DFT results

Formula & Symmetry & Case & Functional & Remark & Result & experimental value \\
\hline
A15 Mo$_3$Ge & - & - & LDA & - & volume 14.6 Å³ per atom & - \\
HfGeO$_4$ & P$\bar{4}$2$_1$m, no. 113 & +2.4% (001) biaxial strain & PBEsol & - & hole mass (harmonic mean over directions) 1.984 m_e; energy relative to the unstrained cell 12.96 meV/atom; mean in-plane stress, positive in tension 7.973 GPa & - \\
Sr$_2$ZrTiO$_6$ & Fm$\bar{3}$m, no. 225 & - & LAK & - & calculated band gap 3.01 eV & - \\
NaFeSn$_2$O$_6$ & C2/c, no. 15 & (001) in-plane biaxial strain of +1.6%, no out-of-plane cell relaxation & r2SCAN & not the ground state & mean distance to the nearest neighbour 2.034 Å; shortest distance from Fe to its first shell of neighbours 2.023 Å; longest distance from Fe to its first shell of neighbours 2.078 Å & - \\
MnCoNi$_6$ & C2/m, no. 12 & +1% (001) biaxial strain & LDA & - & density of states within about 0.2 eV of the Fermi level 1.510 states/eV per atom; spin polarisation near the Fermi level -50.18 %; largest spin moment on one atom 2.994 μB & - \\
baddeleyite (ZrO$_2$) & - & (001) in-plane biaxial strain of -4.5%, no out-of-plane cell relaxation & PBEsol & - & energy relative to the unstrained cell 82.51 meV/atom; mean in-plane stress, positive in tension -26.83 GPa & - \\
BaSrIrO$_4$ & I4mm, no. 107 & +2.4% (001) biaxial strain & MACE-MPA-0 (machine-learned potential) & - & energy relative to the unstrained cell 9.736 meV/atom; mean in-plane stress, positive in tension 4.117 GPa & - \\
CrSeO5 & P4/n & - & PBE+U & - & magnetic moment 0.29 μB per atom & - \\
TiSn$_3$S$_5$Se$_3$ & Pm, no. 6 & - & PBE+D3(BJ) & - & lattice constant a 6.432 Å; lattice constant b 3.660 Å; lattice constant c 11.51 Å; density 4.910 g/cm³; mean distance to the nearest neighbour 2.561 Å; β of the conventional cell 90.79 ° & - \\
Pb$_2$ZrGeO$_6$ & I4mm, no. 107 & ordered, space group Amm2, 100% unlike pairs & SevenNet-0+D3(BJ) (machine-learned potential) & - & formation energy -2.03 eV per atom & - \\
GaAl2As3 & P3m1 & +0.5% biaxial strain in the (0001) plane & PBEsol & - & lowest optical phonon at the zone centre (negative if imaginary) 58.59 cm⁻¹ & - \\
Cu & Fm-3m & - & PBEsol+SOC & - & volume 11.3 Å³ per atom & volume 11.81 Å³/atom (diffraction) \\
MgCdZn$_2$O$_4$ & P3m1, no. 156 & - & PBE & - & lattice constant a 3.359 Å; lattice constant c 21.97 Å; density 5.127 g/cm³; mean distance to the nearest neighbour 2.029 Å & - \\
HfNiGe2 & Pmn21 & -2.4% uniaxial strain along [001] & SevenNet-0 (machine-learned potential) & - & volume 16.1 Å³ per atom & - \\
FeRu & P4/mmm, no. 123 & -1% uniaxial strain parallel to [100] & PBEsol & doubtful & lattice constant c 3.562 Å; density 11.18 g/cm³; mean distance to the nearest neighbour 2.538 Å; shortest distance from Fe to its first shell of neighbours 2.538 Å; longest distance from Fe to its first shell of neighbours 2.571 Å; mean transverse strain 0.251 % & - \\
ordered WGe$_{0.5}$Si$_{1.5}$ & Amm2, no. 38 & +1% uniaxial strain parallel to [100] & PBE & - & lattice constant a 4.653 Å; lattice constant b 4.607 Å; lattice constant c 7.957 Å; density 10.21 g/cm³; mean distance to the nearest neighbour 2.625 Å; shortest distance from W to its first shell of neighbours 2.626 Å & - \\
MgCdSn$_2$O$_4$ & P4mm, no. 99 & - & rev-vdW-DF2 & - & calculated smallest direct gap 1.498 eV & - \\
Zr$_3$GeO$_8$ & P$\bar{4}$m2, no. 115 & - & MACE-MPA-0+D3(BJ) (machine-learned potential) & without LO-TO splitting & highest zone-center phonon 660 cm⁻¹ & - \\
Pt2GeSi & P4/mmm & at 4 GPa & PBE & - & volume 15.4 Å³ per atom & - \\
Al$_2$O$_3$ & R3m, no. 160 & - & PBE+D4 & - & hole mass (harmonic mean over directions) 0.778 m_e & - \\
TaMo & Cmmm & +1.2% shear strain between [100] and [010] & PBE & without LO-TO splitting & highest zone-center phonon 214 cm⁻¹ & - \\
La2AlTaO7 & Cmmm & - & RPBE & doubtful & hole mass (harmonic mean over directions) 1.504 m_e & - \\
Cd$_2$Zn$_2$S$_3$Se & P3m1, no. 156 & - & SevenNet-0 (machine-learned potential) & - & bulk modulus 57 GPa & - \\
MoS$_2$ & - & freestanding sheet, uniaxial strain of +1.5% parallel to the shortest primitive vector & PBEsol & - & electron affinity 4.17 eV & - \\
ordered Mg$_{0.5}$Zn$_{0.5}$O & P4/mmm, no. 123 & - & GW (G0W0@PBE) & - & calculated band gap 3.16 eV & Mg0.5Zn0.5O (alloy, P63mc): band gap 4.5 eV (film) \\
TaAs & Fm$\bar{3}$m, no. 225 & - & PBE & - & bulk modulus 157 GPa & - \\
BaCdAsF & P4/nmm & - & PBEsol & - & hole mass (harmonic mean over directions) 0.350 m_e & - \\
PbCdS$_2$ & Cm, no. 8 & under 0.5 GPa & r²SCAN+rVV10 & - & longest distance from Pb to its first shell of neighbours 2.897 Å; change in volume -1.212 % & - \\
Sc2InAlO6 & R3 & - & r²SCANh & - & calculated band gap 5.24 eV & - \\
TaVO$_5$ & Pmn2$_1$, no. 31 & - & PBE & - & volume 13.3 Å³ per atom & TaVO5 (Pnma): volume 16.19 Å³/atom (diffraction) \\
NiAs-type MoN & P6$_3$/mmc, no. 194 & - & r2SCAN & - & volume 10.0 Å³ per atom & MoN (P63mc): volume 10.01 Å³/atom (diffraction) \\
corundum-type Ti$_2$O$_3$ & R$\bar{3}$c, no. 167 & - & PBE & doubtful & density of states within about 0.2 eV of the Fermi level 0.411 states/eV per atom & - \\